| crystal | symmetry | system | experimental value | theory | remark | highest Γ-point phonon frequency [1/cm] |
|---|---|---|---|---|---|---|
| 1T-TaTe2 | P-3m1 | - | - | r²SCAN+D3(BJ) | without LO-TO splitting | 220 |
| BaCa4Cd | P4/mmm | (001) biaxial strain, ε = -1.5% | - | AM05 | without LO-TO splitting | 173 |
| Sr2Sb2O7 | Imma | -2.4% biaxial strain in the (001) plane | - | DFT-r2SCAN | without LO-TO splitting | 831 |
| Y3AuAl3Si2 | P-62m | - | - | DFT-PBEsol | without LO-TO splitting | 306 |
| Cs3AgTe | P63/m | ε_[0001] = -1%, uniaxial | - | DFT-r2SCAN | without LO-TO splitting | 152 |
| 2H-NbS2 | P63/mmc | +4.5% [1-100]/[0001] shear strain | unstrained NbS2 (3-layer polytype, R3m): highest zone-centre phonon = 450 cm⁻¹ (Raman spectroscopy) | r²SCAN+D3(BJ) | without LO-TO splitting | 409 |
| SrInAlGe2 | P3m1 | - | - | DFT-r2SCAN | without LO-TO splitting | 263 |
| CaCoMnGe2 | I-4m2 | +0.5% biaxial strain in the (001) plane | - | PET-OMat-S (machine-learned potential) | without LO-TO splitting | 278 |
| Be2CuAlTe4 | I-42m | at 1.5 gigapascals | - | HISS | without LO-TO splitting | 498 |
| ordered In0.2Ga0.8P0.6As0.4 | R3m | ε_[11-20] = +1.5%, uniaxial | - | DFT-r2SCAN | without LO-TO splitting | 379 |
| Ag2ZrCl6 | R-3 | biaxially strained by +2% in the (0001) plane, cell otherwise fixed | - | r²SCAN+D3(BJ) | without LO-TO splitting | 323 |
| AgCoZnGa | F-43m | - | - | DFT-PBEsol | without LO-TO splitting | 192 |
| In2Al2NP3 | P3m1 | - | - | DFT-r2SCAN | without LO-TO splitting | 530 |
| Y6Pd2LiZn3 | I4mm | same cell size and shape as Y6Pd2LiAg3 | - | MACE-MPA-0 (machine-learned potential) | without LO-TO splitting | 274 |
| LuTaSe4 | P2/c | ε_[010] = -2%, uniaxial | - | DFT-HSE06 | without LO-TO splitting | 274 |
| AgGa2AsS2 | I-4m2 | at 1 gigapascals | - | MACE-MPA-0 (machine-learned potential) | without LO-TO splitting | 315 |
| InGaPSb | Pmm2 | on the lattice of InGaAsSb | - | DFT-PBEsol | without LO-TO splitting | 290 |
| Ba5Sb4O15 | P-3m1 | - | - | PET-MAD-S 1.6+D3(BJ) (machine-learned potential) | without LO-TO splitting | 760 |
| 15R-SiC | R3m | +0.8% uniaxial strain along [11-20] | unstrained SiC (15R, R3m): highest zone-centre phonon = 965 cm⁻¹ (Raman) | DFT-HSE06 | without LO-TO splitting | 957 |
| W4Nb7Mo | I4/mmm | same cell size and shape as Ta4Nb7Mo | - | DFT-r2SCAN | without LO-TO splitting | 229 |
| PdCu7 | Fm-3m | - | - | MACE-MPA-0 (machine-learned potential) | without LO-TO splitting | 250 |
| VPdSb | F-43m | at 2.5 GPa | - | DFT-r2SCAN | doubtful: the result may have an error that comes from the set-up or the analysis; without LO-TO splitting | 181 |
| TaCu5 | P4/mmm | - | - | DFT-HSE06 | without LO-TO splitting | 233 |
| Pt4ZnCuAl2 | Cmmm | - | - | DFT-r2SCAN | without LO-TO splitting | 312 |
| TiS2 | P63mc | +0.8% biaxial strain in the (0001) plane | - | r²SCAN+D3(BJ) | without LO-TO splitting | 395 |
| antiperovskite Sr3SnO | Pm-3m | +0.8% uniaxial strain along [001] | - | DFT-r2SCAN | without LO-TO splitting | 254 |
| Li2MgCl2Br2 | Cmmm | - | - | PBEsol+D3(BJ) | without LO-TO splitting | 384 |
| PbCd4S3Se2 | C2/m | - | - | PET-OMat-S (machine-learned potential) | without LO-TO splitting | 219 |
| Cu2CdGeSeTe3 | Cm | - | - | MACE-MPA-0 (machine-learned potential) | without LO-TO splitting | 210 |
| ordered Mg0.5Cd0.5S | P3m1 | ε_[1-100] = -3%, uniaxial | - | CHGNet 0.3.0+D3(BJ) (machine-learned potential) | without LO-TO splitting | 269 |
| LuIrCoIn | F-43m | - | - | DFT-r2SCAN | without LO-TO splitting | 180 |
| ordered MgS0.5Te0.5 | P3m1 | - | - | DFT-r2SCAN | without LO-TO splitting | 394 |